Task: estimate the DFT (PBEsol) result for Zr2Ta3Sc (space group P-62m).
Answer: average volume per atom 19.8 Å3/atom

Q: What does r2SCAN+D3(BJ) give for Ag2ZnSiS4 (space group Pc) (-1% uniaxial strain along [001])?
A: The average volume per atom is 20.4 Å3/atom.

Q: What does BEEF-vdW give for Sn3In7 (space group C2/m)?
A: The average volume per atom is 28.9 Å3/atom.

Task: estimate the DFT (PBEsol) result for CuAcOTe (space group P4/nmm).
Answer: average volume per atom 20.9 Å3/atom

Task: estimate the HSE06 hybrid DFT result for SnAg2 (space group Cmcm).
Answer: average volume per atom 20.0 Å3/atom

Task: estimate the r2SCAN+D3(BJ) result for Nb6TiZr2 (space group Fmmm).
Answer: average volume per atom 18.7 Å3/atom

Q: What does SevenNet-0 (machine-learned potential) give for SnCs2BrCl3I2 (space group Fmm2)?
A: The average volume per atom is 40.7 Å3/atom.

Q: What does WC give for tetragonal InTlTe2?
A: The average volume per atom is 31.2 Å3/atom.
In the lab, InTlTe2 (I4/mcm) shows a volume of 32.38 Å³/atom (diffraction).